{"formula": "MnInAlS4", "sg": "#82", "xc": "r2SCAN shifted to the HSE06 gap", "lowest photon energy with direct absorption coefficient α_dir ≥ 1 μm⁻¹ [eV]": 3.41, "calculated blueshift of the absorption onset from the bandgap [eV]": 0.13, "lowest photon energy with direct absorption coefficient α_dir ≥ 10 μm⁻¹ [eV]": 3.90, "direct contribution to the absorption coefficient at 589 nm [per μm]": 0.00, "ideal PCE at 0.5 μm absorber thickness (direct transitions only) [%]": 1.8}
{"formula": "PdSb2O4", "sg": "#130", "xc": "DFT-r2SCAN", "ε2^inter(3 eV)": 2.1, "ε2^inter(5 eV)": 6.6}
{"formula": "SrMg2Zn4", "sg": "I4/mmm", "xc": "DFT-r2SCAN", "remark": "metallic, and in good metals electrons carry most of the heat", "Pugh ratio (K/G)": 2.34, "longitudinal speed of sound [km s⁻¹]": 4.06, "transverse acoustic velocity [km s⁻¹]": 2.12, "average elastic wave velocity vm [km s⁻¹]": 2.37, "θD [K]": 260, "minimal lattice thermal conductivity (k_min) [W m-1 K-1]": 0.63}
{"formula": "V3Rh2Pd3", "sg": "#71", "xc": "DFT-r2SCAN", "largest local spin moment inside an integration sphere [μ_B]": 1.90}
{"formula": "Sr2Ag5Ga4", "sg": "#69", "xc": "DFT-r2SCAN", "volume-normalised absorption cross-section of a small spherical particle in water over 400–700 nm [μm²/μm³]": 22, "volume-normalised absorption cross-section of a small spherical particle in water over 700–1350 nm [μm²/μm³]": 4.5}
{"formula": "AgCo3Pd2Se8", "sg": "R3m", "xc": "DFT-r2SCAN", "enthalpy of formation [eV atom⁻¹]": -0.32}
{"formula": "CoNi2AgN", "sg": "#123", "xc": "DFT-r2SCAN", "reflectivity for light of wavelength 450 nm [%]": 40, "reflectivity for light of wavelength 550 nm [%]": 43, "reflectivity for light of wavelength 633 nm [%]": 49, "reflectivity for light of wavelength 650 nm [%]": 50}
{"formula": "TiNbGe2Sb2", "sg": "#99", "xc": "DFT-r2SCAN", "avg. Bader charge (Ti) [e]": 1.29, "avg. Bader charge (Nb) [e]": 0.99, "avg. Bader charge (Ge) [e]": -0.51, "avg. Bader charge (Sb) [e]": -0.63}
{"formula": "Na3LuBr6", "sg": "#163", "xc": "r2SCAN+rVV10", "electron density-of-states effective mass [m_e]": 5.0, "effective density of states in the conduction band at 300 K [cm^-3]": 2.8e+20, "splitting between the lowest and second-lowest conduction bands [eV]": 0.00, "mh [m_e]": 4.5, "density of states effective mass of holes [m_e]": 4.8, "effective density of states in the valence band at 300 K [cm^-3]": 2.6e+20}
{"formula": "BaMgCu", "sg": "#189", "xc": "DFT-r2SCAN", "volume per atom [A^3/atom]": 28.6}
{"formula": "TiWB3", "sg": "#63", "xc": "DFT-r2SCAN", "maximum ρλ over the transport axes [×10⁻¹⁶ Ω m²]": 13.8}
{"formula": "Ba2Pd6GaSi", "sg": "C2/m", "xc": "DFT-r2SCAN", "electron occupation of the 5p subshell per barium atom": 6.0, "occupied Ba 5p band centre relative to EF [eV]": -13.53, "electron occupation of the 4d subshell per palladium atom": 9.4, "occupied Pd 4d band centre relative to EF [eV]": -2.94, "electron occupation of the 4s subshell per gallium atom": 1.3, "occupied Ga 4s band centre relative to EF [eV]": -6.82}
{"formula": "Ba5Au2", "sg": "C2/c", "xc": "DFT-r2SCAN", "electron occupation of the 5p subshell per barium atom": 6.0, "occupied Ba 5p band centre relative to EF [eV]": -14.54, "electron occupation of the 5d subshell per gold atom": 9.8, "occupied Au 5d band centre relative to EF [eV]": -4.61}
{"formula": "HgPoCl", "sg": "C2/m", "xc": "r2SCAN+rVV10", "formation energy relative to the convex hull [meV per atom]": 51, "cohesive energy (E_coh) [eV atom⁻¹]": 1.96, "D_calc [g/cm^3]": 7.52, "E_form (SOC) [eV atom⁻¹]": -0.434}
{"formula": "Gd5In3O", "sg": "I4/mcm", "xc": "DFT-r2SCAN", "d(log moment)/d(log volume)": 0.06, "bulk modulus under hydrostatic loading [GPa]": 58.7}
{"formula": "Zr4CoP", "sg": "#124", "xc": "DFT-r2SCAN", "absolute value of the nuclear quadrupole coupling constant of cobalt [MHz]": 8.81, "highest Co NQR frequency [MHz]": 1.89, "EFG Vzz (P) [×10²¹ V/m²]": 7.63, "asymmetry parameter η of the P EFG tensor": 0.00}
{"formula": "Ti2FeNi", "sg": "#123", "xc": "DFT-r2SCAN", "reflectivity for light of wavelength 450 nm [%]": 49, "reflectivity for light of wavelength 550 nm [%]": 48, "reflectivity for light of wavelength 633 nm [%]": 50, "reflectivity for light of wavelength 650 nm [%]": 50}
{"formula": "CrBr3", "sg": "#148", "xc": "r2SCAN+U+rVV10", "bulk modulus B [GPa]": 21, "expt.": "bulk modulus 23 GPa (rhombohedral layered, ambient-pressure phase, 300 K, high-pressure X-ray powder diffraction)"}
{"formula": "KMoCl6", "sg": "#15", "xc": "r2SCAN+U+rVV10 shifted to the HSE06 gap", "calculated blueshift of the absorption onset from the bandgap [eV]": 0.10, "lowest photon energy with direct absorption coefficient α_dir ≥ 10 μm⁻¹ [eV]": 2.04, "direct contribution to the absorption coefficient at 589 nm [per μm]": 12, "ideal PCE at 0.5 μm absorber thickness (direct transitions only) [%]": 26.0}
{"formula": "SrPdCr2O8", "sg": "P-3", "xc": "DFT-r2SCAN", "volume per atom [A^3/atom]": 14.5}
{"formula": "CeRh2O5", "sg": "Pnma", "xc": "r2SCAN shifted to the HSE06 gap", "calculated blueshift of the absorption onset from the bandgap [eV]": 0.04, "lowest photon energy with direct absorption coefficient α_dir ≥ 10 μm⁻¹ [eV]": 2.11, "direct contribution to the absorption coefficient at 589 nm [per μm]": 9.9, "ideal PCE at 0.5 μm absorber thickness (direct transitions only) [%]": 22.5}
{"formula": "Ti2PdPt", "sg": "P4/mmm", "xc": "DFT-r2SCAN", "closest Ti–Pt contact distance [Å]": 2.77, "closest Ti–Pd contact distance [Å]": 2.79}
{"formula": "Sc6Ge2SiS3", "sg": "C2/m", "xc": "DFT-r2SCAN", "reflectivity for light of wavelength 450 nm [%]": 38, "reflectivity for light of wavelength 550 nm [%]": 44, "reflectivity for light of wavelength 633 nm [%]": 44, "reflectivity for light of wavelength 650 nm [%]": 44}
{"formula": "Ba2Zn4SnSi3", "sg": "#99", "xc": "DFT-r2SCAN", "lightness (L*)": 77, "CIELAB a*": 1, "color parameter b*": -4, "CIE 1976 a,b chroma": 4}
{"formula": "BiCdBr", "sg": "#8", "xc": "r2SCAN+rVV10", "mh at 10° to the (100) plane normal [m_e]": 0.24, "hole effective mass at 10° from the c axis [m_e]": 1.8, "b-axis hole mass mh,b [m_e]": 1.8}
{"formula": "Na2FeNiAs2", "sg": "P-4m2", "xc": "DFT-r2SCAN", "calculated E_gap [eV]": 0.00}
{"formula": "LaMgZn10", "sg": "Pmmm", "xc": "DFT-r2SCAN", "mean atoms-in-molecules (AIM) basin volume for La [Å^3]": 22.4, "mean atoms-in-molecules (AIM) basin volume for Mg [Å^3]": 7.8, "mean atoms-in-molecules (AIM) basin volume for Zn [Å^3]": 17.3}
{"formula": "MgCuAgAl", "sg": "F-43m", "xc": "DFT-r2SCAN", "real part of the relative permittivity at 633 nm": 6.0, "ε2 at 633 nm": 33}
{"formula": "D023 Pd3In", "xc": "DFT-r2SCAN", "EFG Vzz (In) [×10²¹ V/m²]": -0.59, "asymmetry parameter η of the In EFG tensor": 0.00, "absolute value of the nuclear quadrupole coupling constant of indium [MHz]": 11.0, "highest In NQR frequency [MHz]": 1.84}
{"formula": "RbPdAsS4", "sg": "#140", "xc": "r2SCAN + spin-orbit coupling", "r²SCAN energy gap with spin-orbit interaction [eV]": 1.63}
{"formula": "TlI-type SnS", "xc": "r2SCAN+rVV10 shifted to the HSE06 gap", "long-wavelength limit of the optical refractive index n∞": 3.99, "high-frequency relative permittivity": 15.9, "n at 589 nm": 5.16, "birefringence Δn at long wavelengths": 0.861, "birefringence at 589 nm": 1.239, "lowest photon energy with direct absorption coefficient α_dir ≥ 1 μm⁻¹ [eV]": 1.17, "expt.": "SnS (Pnma): electronic permittivity 14 (single crystal, along c, 300 K, oscillator fit to polarised far-infrared reflectivity); SnS (orthorhombic): refractive index 3.6 (single crystal, infrared, extrapolated to zero wavelength, excluding lattice and free-carrier parts, infrared reflection)"}
{"formula": "MnNi6Ge", "sg": "#123", "xc": "DFT-r2SCAN", "bulk modulus B [GPa]": 197}